With WC, we obtain for HfPd2 (I4/mmm) (+2.4% biaxial strain in the (001) plane) a mean density of states in a window of roughly ±0.2 eV centred on E<sub>F</sub> of 0.602 states/eV per atom, a mean Fermi speed of 4.205 10⁵ m/s, a total energy per atom referenced to zero strain of 15.58 meV per atom and an avg. in-plane stress (+ = tension) of 6.066 GPa. Calculations on RbSr3AsSe2 (P4/mmm) with r²SCAN yield a mean density of states in a window of roughly ±0.2 eV centred on E<sub>F</sub> of 0.188 states/eV per atom. With SCAN, we obtain for Zr<sub>4</sub>InAlN<sub>2</sub> (#187) a mean density of states in a window of roughly ±0.2 eV centred on E<sub>F</sub> of 0.362 states/eV per atom. With PBEsol, we obtain for Ta<sub>2</sub>CSi (#166) a mean density of states in a window of roughly ±0.2 eV centred on E<sub>F</sub> of 0.649 states/eV per atom and a mean Fermi speed of 5.244 10⁵ m/s. With PBE, we obtain for Ti<sub>2</sub>Ga<sub>2</sub>SnGe (#99) (-3.6% biaxial strain in the (001) plane, other dimensions held) a mean density of states in a window of roughly ±0.2 eV centred on E<sub>F</sub> of 0.525 states/eV per atom. With r²SCAN, we obtain for Hf<sub>2</sub>Zr<sub>2</sub>NbC<sub>3</sub>N<sub>2</sub> (#44) a mean density of states in a window of roughly ±0.2 eV centred on E<sub>F</sub> of 0.263 states/eV per atom. Calculations on ReSTe (#187) with PBE+D3(BJ) yield a mean density of states in a window of roughly ±0.2 eV centred on E<sub>F</sub> of 0.880 states/eV per atom. Calculations on a 2D slab of molybdenum(IV) telluride (MoTe<sub>2</sub>) with PW91 yield a mean density of states in a window of roughly ±0.2 eV centred on E<sub>F</sub> of 0.221 states/eV per atom. With optB88-vdW, we obtain for SnGe3 (P-4m2) (+1% biaxial strain in the (100) plane) a mean density of states in a window of roughly ±0.2 eV centred on E<sub>F</sub> of 0.088 states/eV per atom, a total energy per atom referenced to zero strain of 1.806 meV per atom and an avg. in-plane stress (+ = tension) of 1.034 GPa. With PBEsol, we obtain for Co3Al5 (Pm) (+2% biaxial strain in the (001) plane, other dimensions held) a mean density of states in a window of roughly ±0.2 eV centred on E<sub>F</sub> of 0.685 states/eV per atom and an avg. in-plane stress (+ = tension) of 6.553 GPa. With r²SCAN, we obtain for Ni<sub>2</sub>Sn (#194) (at 10 GPa) a mean density of states in a window of roughly ±0.2 eV centred on E<sub>F</sub> of 0.556 states/eV per atom. Calculations on Au<sub>3</sub>In (#225) with TPSS yield a mean density of states in a window of roughly ±0.2 eV centred on E<sub>F</sub> of 0.284 states/eV per atom and a mean Fermi speed of 13.46 10⁵ m/s. Calculations on LuZrTaV (#25) with RPBE yield a mean density of states in a window of roughly ±0.2 eV centred on E<sub>F</sub> of 1.012 states/eV per atom and a mean Fermi speed of 3.127 10⁵ m/s. Calculations on face-centered cubic platinum with LDA yield a mean density of states in a window of roughly ±0.2 eV centred on E<sub>F</sub> of 1.884 states/eV per atom, a mean Fermi speed of 4.110 10⁵ m/s, a free-carrier plasma energy averaged over all directions of 8.444 eV and a direction-averaged ρλ of 3.583 10⁻¹⁶ Ω m². In experiments on it, the plasma energy is 5.15 eV (Drude fit by eye to infrared optical constants). Calculations on PdAuAg<sub>6</sub> (#123) with LAK yield a mean density of states in a window of roughly ±0.2 eV centred on E<sub>F</sub> of 0.231 states/eV per atom. Calculations on TaSiCSn (#25) (on the lattice of GeSiCSn) with r²SCAN yield a mean density of states in a window of roughly ±0.2 eV centred on E<sub>F</sub> of 0.587 states/eV per atom and a mean Fermi speed of 3.268 10⁵ m/s. Calculations on Ba<sub>2</sub>TiNbO<sub>6</sub> (#123) with PBE yield a mean density of states in a window of roughly ±0.2 eV centred on E<sub>F</sub> of 0.205 states/eV per atom. With optB88-vdW, we obtain for PdTe2 (P-3m1) a mean density of states in a window of roughly ±0.2 eV centred on E<sub>F</sub> of 0.482 states/eV per atom and a mean Fermi speed of 6.807 10⁵ m/s. Calculations on Ta<sub>3</sub>NbC<sub>4</sub> (#12) (+0.8% uniaxial strain along [010]) with LDA yield a mean density of states in a window of roughly ±0.2 eV centred on E<sub>F</sub> of 0.345 states/eV per atom. With rVV10, we obtain for WPtSe<sub>4</sub> (#10) (at 0.5 GPa) a mean density of states in a window of roughly ±0.2 eV centred on E<sub>F</sub> of 0.557 states/eV per atom. With WC, we obtain for FeNiB<sub>2</sub> (#119) a mean density of states in a window of roughly ±0.2 eV centred on E<sub>F</sub> of 0.614 states/eV per atom, a spin polarization ratio near the Fermi energy of -42.06 % and a largest single-site spin moment (m<sub>max</sub>) of 1.093 μB. With r²SCAN, we obtain for B1 hafnium(III) nitride a mean density of states in a window of roughly ±0.2 eV centred on E<sub>F</sub> of 0.300 states/eV per atom, a mean Fermi speed of 11.06 10⁵ m/s, a polycrystalline shear modulus in the Voigt-Reuss-Hill approximation of 163.3 GPa, an E<sub>Hill</sub> of 410.9 GPa, an elastic tensor component C<sub>11</sub> of 614.6 GPa and an elastic tensor component C<sub>12</sub> of 118.2 GPa. As measured, it has a shear modulus of 202 GPa (cubic), a Young's modulus of 411 GPa (rock salt), a C11 of 679 GPa (rock salt) and a C12 of 119 GPa (rock salt). With PBE+D3(BJ), we obtain for ZrSSe (#186) (on the lattice of MoSSe) a mean density of states in a window of roughly ±0.2 eV centred on E<sub>F</sub> of 0.732 states/eV per atom. Calculations on AuInNF (#160) with PBE+D3(BJ) yield a mean density of states in a window of roughly ±0.2 eV centred on E<sub>F</sub> of 0.335 states/eV per atom and a mean Fermi speed of 1.850 10⁵ m/s.